DFT results

| formula | space group | case | theory | calculated E_gap [eV] | observed |
|---|---|---|---|---|---|
| Nb2PdSi2 | Immm | +1.5% [100] uniaxial strain, lateral dimensions fixed | HSE12s | 0.00 | - |
| Cs3RbS2 | P-4m2 | - | HSE | 2.80 | - |
| Ga5PAs2Sb2 | Imm2 | in the In5PAs2Sb2 lattice | HSE | 0.00 | - |
| SrCaAl2Si2O8F2 | C2 | - | HSE | 7.16 | - |
| Sc2ZnGa | P4/mmm | - | SG4 | 0.00 | - |
| Ga4Al4TeSe7 | P3m1 | +2% uniaxial strain along [11-20] | r2SCAN+D3(BJ) | 0.93 | - |
| ScFeAu4 | P4/mmm | - | r²SCAN | 0.00 | - |
| Cs3TeO4F | P-43m | +3% biaxial strain in the (111) plane, other dimensions held | WC | 3.24 | - |
| HfPd2Ag | I4/mmm | in the HfPd2Cu lattice | HISS | 0.00 | - |
| Zr3AlC2 MAX phase | - | - | DFT-LDA | 0.00 | - |
| Ag2SnGeBr6 | R3 | -4.5% [0001] uniaxial strain, lateral dimensions fixed | HSE | 3.39 | - |
| RuAl | R-3m | - | BEEF-vdW | 0.00 | RuAl (Pm-3m): band gap 0 eV (metallic, no gap) |